Calculated properties

compound; space group; case; theory; remark; atomic volume [Å3/atom]; lab value
palmierite-type Ba3P2O8; -; -; DFT-PBEsol; -; 14; volume = 14.64 Å³/atom (diffraction)
Mg6Hf2ZrIn3; C2/m; at 4 GPa; DFT-HSE06; -; 20; -
Cu2Co2PtNi; P4/mmm; -; DFT-r2SCAN; -; 12; -
IrO2; Pa-3; -; DFT-PBEsol; -; 10; IrO2 (P42/mnm): volume = 10.68 Å³/atom (diffraction)
ZnO (zinc(II) oxide); P3m1, no. 156; (0001) biaxial strain, ε = -1.2%; Tersoff (force field); -; 12; unstrained ZnO (P63mc): volume = 11.90 Å³/atom (293 K, diffraction)
AgTi5; P-6m2; -; PET-MAD-S 1.6 (machine-learned potential); -; 17; -
beta-silicon nitride; -; -; DFT-r2SCAN; -; 10; volume = 10.39 Å³/atom (150 K, diffraction)
Pt2InTe3; P-3m1, no. 164; -; DFT-r2SCAN; -; 24; -
CoWZrSi2; F222, no. 22; -; SevenNet-0 (machine-learned potential); -; 15; -
Ga6InP7; R3m, no. 160; at p = 6 GPa; optB88-vdW; -; 20; -
SnKSb; P3m1, no. 156; -; DFT-r2SCAN; -; 37; SnKSb (P63mc): volume = 35.89 Å³/atom (diffraction)
Sn2HfO6; P-31m, no. 162; uniaxially strained by +2.4% along [0001]; DFT-HSE06; -; 12; -
CaCN2 (calcium cyanamide); R-3m, no. 166; -; DFT-r2SCAN; -; 15; volume = 14.54 Å³/atom (diffraction)
CoMg2O3; P-3m1, no. 164; -; DFT-PBEsol; -; 9; -
CaMg3Se4; Cm; -1.2% uniaxial strain along [010]; DFT-PBEsol; -; 28; -
ordered P2Se0.5S0.5; P-1, no. 2; -; DFT (LDA); doubtful: it relaxed to a cell whose proportions differ from the given one's by over 8%; 20; -
ordered Ta0.5Nb0.5C; Pmmn, no. 59; -; DFT-r2SCAN; -; 11; -
GaCu4Sc; F-43m, no. 216; -; PET-OMat-S (machine-learned potential); -; 14; -
VKTe3; C2221, no. 20; -; TM; doubtful: the cell isn't fully relaxed; 30; -
LiF2H; P63/mmc, no. 194; -; TM; -; 8; -
Sc3In3SnGe2Al3; P-1, no. 2; -; PET-OMat-S (machine-learned potential); -; 20; -
Hf2N (dihafnium nitride); P42/mnm, no. 136; -; MS0; -; 15; -
CsKMg2P2; P4mm; -; DFT (LDA); -; 25; -
TiO2 (titania); Fd-3m, no. 227; -; DFT-HSE06; -; 12; TiO2 (P42/mnm): volume = 10.40 Å³/atom (diffraction)
HfTi2IrAu2Al3; Amm2; -; r2SCAN+SOC; -; 17; -
ordered Mg0.4Zn0.6O; I-4m2, no. 119; at p = 1.5 GPa; rigid-ion Morse (force field); -; 12; -
bcc indium; -; -; DFT (LDA); -; 25; In (I4/mmm): volume = 25.49 Å³/atom (diffraction)
Mo2SrSi2C; P4/mmm, no. 123; -; SOGGA11; -; 17; -
CuAg3Br4Cl4; C2/m; -; HSE06+D3(BJ); doubtful; 25; -
Ta6O; C2/m; at 15 GPa; DFT-PBEsol; -; 15; -
CdCl2 (cadmium(II) chloride); P3m1, no. 156; -; rVV10; -; 25; CdCl2 (R-3m): volume = 24.94 Å³/atom (diffraction)
MgSnO3 (magnesium metastannate); P21/m, no. 11; uniaxially strained by -2.4% along [010]; DFT-PBEsol; -; 13; -